First-principles data

With r²SCAN+U, we obtain for CoMg₂O₄ [P4₁22] an atomic volume of 9.8 Å³/atom.
Calculations on GdO₄Zr [P1̄] with r2SCAN yield an atomic volume of 13.1 Å³/atom.
When LiMn2O4 (Fd-3m) is measured, the volume is 10.03 Å³/atom (diffraction). With r²SCAN+U, we obtain for CaFe2O4-type LiMn₂O₄ an atomic volume of 9.6 Å³/atom.
With r2SCAN, we obtain for B₂₉Ba₄BeLi₄ [P4mm] an atomic volume of 10.5 Å³/atom.
Calculations on Ba₂H₃NdO₆Ti₃ [P6₃/mmc] with r2SCAN yield an atomic volume of 12.7 Å³/atom.
Calculations on Hf2Ni5N [Pm] with r2SCAN yield an atomic volume of 12.0 Å³/atom.
With r²SCAN+U+rVV10, we obtain for F₄MnPd [R3̄] an atomic volume of 12.2 Å³/atom.
With r2SCAN, we obtain for NNi₆Y₃ [P2₁/m] an atomic volume of 14.6 Å³/atom.
Calculations on Cs₂HgS₂ [I4/mmm] with r²SCAN+rVV10 yield an atomic volume of 41.8 Å³/atom.
With r2SCAN, we obtain for O₅Pt₂W [P1] an atomic volume of 13.9 Å³/atom.
With r2SCAN, we obtain for As₂CoGa₃GeNi₅ [Pmn2₁] an atomic volume of 13.2 Å³/atom.
Calculations on BiO₄Y [P2₁/c] with r2SCAN yield an atomic volume of 14.3 Å³/atom.
With r2SCAN, we obtain for N₄SiTi₂ [Cmmm] an atomic volume of 10.0 Å³/atom.
With r²SCAN+rVV10, we obtain for CoC4 [P-3m1] an atomic volume of 8.9 Å³/atom.
With r²SCAN+U, we obtain for CuFeO₆Ru₂ [Ibca] an atomic volume of 10.6 Å³/atom.
Calculations on Ba3ScPtBi4 [C2/m] (no spin) with r2SCAN yield an atomic volume of 37.3 Å³/atom.